Simulation summary

* trigonal Cu$_{2}$ScAlO$_{4}$ (P$\bar{3}$m1): SevenNet-l3i5 (machine-learned potential) atomic volume 12 A^3/atom
* rhombohedral TaWCN (R3m): MACE-MPA-0 (machine-learned potential) softest optical mode frequency at q = 0 (negative if unstable) 45.76 1/cm
* Ga3AlP2Sb2 (Pmm2), on the lattice of Ga3AlAs2Sb2: PBE+D3(BJ) calculated band gap 0.0 eV
* rhombohedral In$_{4}$NPSb$_{2}$ (R3m): optB88-vdW atomic volume 29 A^3/atom
* tetragonal ordered Ga$_{0.8}$Al$_{0.2}$N (I$\bar{4}$m2): DFT-LDA reciprocal of the direction-averaged inverse hole effective mass 0.442 mₑ
* hexagonal NbN (P6$_{3}$mc): PW91 calculated band gap 0.0 eV [measured: NbN (Fm-3m): band gap 0 eV (a metal, no gap)]
* cubic InF$_{3}$ (Pm$\bar{3}$m): PET-OMat-S (machine-learned potential) atomic volume 18 A^3/atom [measured: InF3 (R-3c): volume 15.19 Å³/atom (diffraction)]
* monoclinic IrPd$_{2}$Ni$_{5}$Si$_{8}$ (Pm): GGA-PBE electronic DOS in a window of about ±0.4 eV centered on the Fermi energy 0.307 states/eV per atom
* CdGeAs2 (Amm2): RPBE electronic DOS in a window of about ±0.4 eV centered on the Fermi energy 0.286 states/eV per atom
* NiZnTe3O8 (C2): PBE+U magnetic moment 0.0 μB/atom
* t-Se, +2% uniaxial strain parallel to [11$\bar{2}$0]: PBE+D3(BJ) (remark: doubtful: it relaxed to a cell whose proportions differ from the given one's by over 8%) softest optical mode frequency at q = 0 (negative if unstable) 123.6 1/cm, average ε$_{∞}$ 20.30, n$_{∞}$ (orientational average) 4.505 [measured: unstrained Se (P3121): electronic permittivity 8 (in the basal plane, 298 K, crystalline); unstrained Se (trigonal, class 32, P3121): refractive index 2.737 (single crystal, at 1150 nm, in the basal plane)]
* tetragonal ordered Ba$_{0.5}$Sr$_{0.5}$NbO$_{3}$ (P4/mmm): GGA-PBEsol unit cell dimension a 4.050 Å, unit-cell parameter c 8.097 Å, D$_{calc}$ 6.335 g/cm³, mean nearest-neighbor separation 2.183 Å, distance from niobium to the closest atom in its first coordination shell 1.994 Å, distance from niobium to the furthest atom in its first coordination sphere 2.054 Å